SnPtS3Se in No. 156, (0001)-plane biaxial strain: -2.4%, cell clamped out of plane; PBE+D3(BJ) (remark: without LO-TO splitting); top zone-centre optical mode 344 1/cm
lithium chloride in No. 186; vdW-DF-cx (remark: without LO-TO splitting); top zone-centre optical mode 357 1/cm [experiment: LiCl (Fm-3m): highest zone-centre phonon = 201 cm⁻¹ (film, far-infrared transmission)]
ordered Cd0.5Zn0.5O in No. 160; r2SCAN (remark: without LO-TO splitting); top zone-centre optical mode 577 1/cm
ordered W0.75Mo0.25O3 in No. 107; PET-OMat-S (machine-learned potential) (remark: without LO-TO splitting); top zone-centre optical mode 996 1/cm
MgGeSi2O7 in No. 5; MACE-MPA-0 (machine-learned potential) (remark: without LO-TO splitting); top zone-centre optical mode 1055 1/cm
FePtNi6 in Pmm2; EAM (force field) (remark: without LO-TO splitting); top zone-centre optical mode 307 1/cm
Ge5C7 in No. 156; PBE (remark: without LO-TO splitting); top zone-centre optical mode 1134 1/cm
ordered Ba0.5Sr0.5ZrO3 in No. 25; PBE (remark: without LO-TO splitting); top zone-centre optical mode 722 1/cm
γ-copper(I) bromide in No. 216, (111) biaxial strain, ε = +1%; r2SCAN (remark: without LO-TO splitting); top zone-centre optical mode 131 1/cm [experiment: unstrained CuBr (F-43m): highest zone-centre phonon = 135 cm⁻¹ (77 K, inelastic neutron scattering)]
Ti2CSn MAX phase in No. 194; r2SCAN (remark: without LO-TO splitting); top zone-centre optical mode 609 1/cm
MgBi in P-6m2; PET-OMAD-S (machine-learned potential) (remark: without LO-TO splitting); top zone-centre optical mode 207 1/cm
ordered Ge0.25Si0.75O2 in No. 71; PBEsol (remark: without LO-TO splitting); top zone-centre optical mode 904 1/cm
ZrCoN2 in No. 166; SevenNet-0 (machine-learned potential) (remark: not the ground state; doubtful: it relaxed to a cell whose proportions differ from the given one's by over 8%; without LO-TO splitting); top zone-centre optical mode 489 1/cm
LiAgH2 in I41/amd; PET-MAD-S 1.6 (machine-learned potential) (remark: doubtful: it relaxed to a cell whose proportions differ from the given one's by over 8%; without LO-TO splitting); top zone-centre optical mode 969 1/cm
Ti2Nb2MoN5 in No. 8; PET-OMAD-S (machine-learned potential) (remark: without LO-TO splitting); top zone-centre optical mode 595 1/cm
rutile titanium dioxide in No. 136, (100) biaxial strain, ε = -3%; GFN1-xTB (tight binding) (remark: without LO-TO splitting); top zone-centre optical mode 683 1/cm [experiment: unstrained TiO2 (rutile, P42/mnm): highest zone-centre phonon = 826 cm⁻¹ (Raman-active B2g mode)]